Simulation summary

Calculations on TiCoRhAl in I-4m2, #119 with DFT-PBEsol yield a longitudinal speed of sound in a polycrystal of 6.217 km/s, a transverse speed of sound in a polycrystal of 3.074 km/s and an elastic Debye temperature of 437.0 K.
Calculations on a Sb substitutional on Cu (Sb_Cu) in Cu3N in Pm-3m, #221 (site fraction 1/24) with PET-OMat-S (machine-learned potential) yield a substitution energy of 1.45 eV.
Calculations on Hf6TiMnPd4 in I4mm with DFT (r2SCAN) (remark: not the ground state; doubtful) yield a density of 12.04 g/cm³, a mean distance to the nearest neighbour of 2.803 Å, a lattice constant a of 4.587 Å, a lattice constant c of 20.96 Å, a mean distance from Ti to its 14 nearest neighbours of 3.017 Å and a mean distance from Mn to its 14 nearest neighbours of 3.020 Å.
Calculations on Al13Ge2P10Sb5 in C2, #5 (dopants on mutually distant sites) with hybrid DFT (HSE06) (remark: doubtful: it includes the strain energy of another functional's geometry) yield an interaction energy of the pair (negative for attraction) of -0.235 eV.
With PBEsol+D3(BJ), we obtain for a neutral O interstitial defect (O_i) in In3AlN4 in Amm2, #38 (32-atom supercell, referenced to the pure elements) (remark: doubtful: it includes the strain energy of another functional's geometry) a formation energy of -0.54 eV.
Calculations on ScZr5Rh6 in Cmmm with DFT-PBEsol yield a lowest optical phonon at the zone centre (negative if imaginary) of 58.01 cm⁻¹.
Calculations on a Pb substitutional on Ga (Pb_Ga) in Mn2Fe4Ga2C in P4/mmm, #123 (12.5% Pb doping) with DFT (r2SCAN) yield a density of states within about 0.4 eV of the Fermi level of 0.551 states/eV per atom, a spin polarisation near the Fermi level of -33.23 %, a net spin moment of the cell of 67.03 μB and a largest spin moment on one atom of 3.151 μB.
With r²SCAN+D3(BJ)-ATM, we obtain for a (110)-oriented surface of RuIrCu in P4/nmm, #129 (film 7.6 angstroms in thickness) a work function of 5.05 eV.
With r²SCAN+D3(BJ), we obtain for a (100)-oriented surface of La3Zn2Ga in Cmmm, #65 (film 7.8 angstroms in thickness) a calculated band gap of 0.00 eV.
Calculations on D019 Fe3Ge in P63/mmc, #194 with DFT (r2SCAN) yield a density of states within about 0.4 eV of the Fermi level of 0.573 states/eV per atom, a spin polarisation near the Fermi level of -27.30 % and a largest spin moment on one atom of 2.636 μB. Measurements on it find an ordered moment of 2 μB (hexagonal kagome, Mn3Sn type, for Fe).
With SevenNet-l3i5 (machine-learned potential), we obtain for MgZnSi2O6 in C2/c a shear modulus (Hill average) of 57.40 GPa, a Young's modulus (Hill average) of 141.2 GPa, a Poisson's ratio (Hill average) of 0.229, a longitudinal speed of sound in a polycrystal of 6.817 km/s, a transverse speed of sound in a polycrystal of 4.040 km/s and an elastic Debye temperature of 591.6 K.
Calculations on LiLuNiGe in F-43m, #216 with hybrid DFT (HSE06) yield a calculated widest gap near the Fermi level of 0.737 eV and a calculated gap between filled and empty levels of 0.737 eV.
With DFT-PBEsol, we obtain for a Sn substitutional on Al (Sn_Al) in SrGa2Al in Pnma, #62 (site fraction 1/8) a substitution energy of -0.09 eV.
Calculations on Ir2Ni in Pnma, #62 with rev-vdW-DF2 yield a density of states within about 0.4 eV of the Fermi level of 1.343 states/eV per atom.
With DFT-PBEsol, we obtain for a (11-20)-oriented surface of Ti3TaGa2C2 in P3m1, #156 (film 6.1 angstroms in thickness) a surface energy of 2.71 J/m2.
Calculations on a Mg substitutional on Pd (Mg_Pd) in MnP-type PdSi in Pnma, #62 (site fraction 1/16) with DFT (r2SCAN) yield a density of states within about 0.4 eV of the Fermi level of 0.286 states/eV per atom.